Computed values

optB88-vdW predicts that ordered TiSi₀.₅Ge₀.₅ (space group Pmmm) (at 15 GPa) has a volume per atom of 14 Å³ per atom.
GGA-PBE gives KHTa₂O₆ (space group R3) a volume per atom of 15 Å³ per atom.
rigid-ion Morse (force field) gives ferroelectric orthorhombic ZrO₂ a volume per atom of 11 Å³ per atom. Measurements on it find a volume of 11.28 Å³/atom (diffraction).
GGA-PBEsol predicts that lonsdaleite (C) (space group P63/mmc) has a volume per atom of 6 Å³ per atom. In the lab, it shows a volume of 5.56 Å³/atom (diffraction).
GGA-PBEsol gives BaFe₂PAs (space group I4mm) (-3% biaxial strain in the (110) plane) a volume per atom of 17 Å³ per atom.
r²SCAN predicts that La2SSe2 (space group P-6m2) has a volume per atom of 35 Å³ per atom.
rigid-ion Morse (force field) gives 1T-Li₂MnO₂ (+1.5% uniaxial strain along [0001]) a volume per atom of 9 Å³ per atom. In the lab, unstrained Li2MnO2 (P-3m1) shows a volume of 9.38 Å³/atom (diffraction).
optB86b-vdW predicts that VW₂Si₆ (space group Fmmm) has a volume per atom of 13 Å³ per atom.